Computed values

Rb2BaOsO4 [I-4], 189Os Mössbauer spectrum
functional: r2SCAN
quadrupole coupling (Os): 22.35 mm/s
field gradient Vzz (Os): 31.4 ×10²¹ V/m²
field gradient's asymmetry (Os): 0.00

ScGeSbO₆ [#102], W_Sb
functional: r2SCAN with HSE06 band edges
transition level above valence band (+1/0): 2.93 eV
transition level below conduction band (+1/0): 0.86 eV

YLiF₄ [#88]
functional: optB86b-vdW
elastic constant C33: 163 GPa
elastic constant C44: 38.6 GPa
elastic constant C66: 22.4 GPa
experimental value: C33 = 156 GPa (single crystal), C44 = 40.6 GPa (ultrasonic), C66 = 17.7 GPa (ultrasonic)

AuPt₃CaB [#191]
functional: r2SCAN
field gradient Vzz (B): -0.35 ×10²¹ V/m²
quadrupole coupling size (B): 0.342 MHz
highest NQR line (B): 0.171 MHz

Cr₀.₃₇₅Hf₀.₆₂₅O₂ [#14], randomly mixed alloy
functional: r2SCAN
net spin moment: 0.00 μB/atom
volume above Vegard's law: 0.8 %

NpNa₃Sb₂Te₆ [#12]
functional: r2SCAN+rVV10
mean Bader charge (Na): 0.85 e
mean Bader charge (Np): 1.66 e
mean Bader charge (Sb): 0.73 e
mean Bader charge (Te): -0.95 e

KLaFeC₆N₆ [#163], hole carriers
functional: r2SCAN + SOC
remark: The holes are so heavy that they may hop rather than move in bands, which the calculation assumes
highest power factor over relaxation time (300 K): 5.4 ×10¹⁰ W/(m K² s)
highest power factor over relaxation time (600 K): 4.8 ×10¹⁰ W/(m K² s)
highest power factor over relaxation time (900 K): 4.2 ×10¹⁰ W/(m K² s)

ZnI₂O₆ [#4]
functional: r2SCAN
rms displacement at 298 K (O, a): 0.114 Å
rms displacement at 298 K (O, b): 0.134 Å
rms displacement at 298 K (O, c): 0.117 Å